Compound; Symmetry; System; observed; Theory; Result
HgSe; P63/mmc, No. 194; -; HgSe (F-43m): volume = 28.07 Å³/atom (diffraction); SevenNet-0 (machine-learned potential); volume 30.2 Å³/atom
Al2BaFe2O7; P63/m, No. 176; at 4.5 GPa; -; r²SCAN; computed band gap 1.33 eV